CoRuTa [P63/mmc] was studied in r2SCAN meta-GGA, where its tantalum 5d occupation number per atom equals 3.9, its barycentre of the filled part of the Ta 5d band referenced to the Fermi energy equals -2.97 eV, its cobalt 3d occupation number per atom equals 7.9, its barycentre of the filled part of the Co 3d band referenced to the Fermi energy equals -1.87 eV, its ruthenium 4d occupation number per atom equals 7.3 and its barycentre of the filled part of the Ru 4d band referenced to the Fermi energy equals -2.82 eV. BrF2Rb [R-3m] was studied in HSE06 hybrid DFT, where its calculated Eg equals 4.61 eV. Within r2SCAN meta-GGA, CuLa4Pt3 [Pmm2] is found to have an imaginary part of the interband dielectric function at 3 eV of 12 and an imaginary part of the interband dielectric function at 5 eV of 8.1. C2PbSSc4 [P-6m2] was studied in r2SCAN meta-GGA, where its calculated Eg equals 0.00 eV. Measurements on HgO2Rb2 (I4/mmm) find a volume of 24.39 Å³/atom (diffraction). HgO2Rb2 [I4/mmm] was studied in r2SCAN meta-GGA, where its cell volume per atom equals 24.4 Å3/atom. AgF6Pu [R-3] was studied in r²SCAN shifted to the HSE06 gap, where its calculated absorption onset energy minus bandgap equals 0.47 eV, its threshold energy for direct absorption of 10 per micrometer equals 2.19 eV, its optical absorption coefficient for vertical transitions at a wavelength of 589 nm equals 0.13 per μm and its η_max of an ideal 0.5 μm thick solar cell (direct transitions only) equals 15.5 %. Within r2SCAN meta-GGA, Ir2Rh4W [C2/m] is found to have an average W Bader charge of 1.25 e, an average Rh Bader charge of -0.10 e and an average Ir Bader charge of -0.43 e. H2O2Pb [Cm] was studied in HSE06 hybrid DFT, where its calculated Eg equals 3.36 eV. Hf2Cu2Sn [P4/mbm] was studied in r2SCAN meta-GGA, where its imaginary part of the interband dielectric function at 3 eV equals 13 and its imaginary part of the interband dielectric function at 5 eV equals 9.9. Within r2SCAN meta-GGA, NbVW14 [Cmmm] is found to have an electronic DOS at the Fermi energy of 0.37 per eV per atom. CuNi14Ti [P4/mmm] was studied in r2SCAN meta-GGA, where its bare plasma frequency ωpl equals 3.74 eV, its square root of the mean-square Fermi velocity equals 2.24 ×10⁵ m/s, its product of resistivity and mean free path equals 10.9 ×10⁻¹⁶ Ω m², its ωp,min equals 3.08 eV, its largest principal plasma frequency equals 4.02 eV and its electrical resistivity times electron mean free path (ρ·λ) for transport along the best axis equals 10.1 ×10⁻¹⁶ Ω m². Within r2SCAN meta-GGA, Ni5Sb [Cmmm] is found to have a width of the hyperbolic region of 0.00 eV and a ⟨ε2^inter⟩ (800–2500 nm) of 49.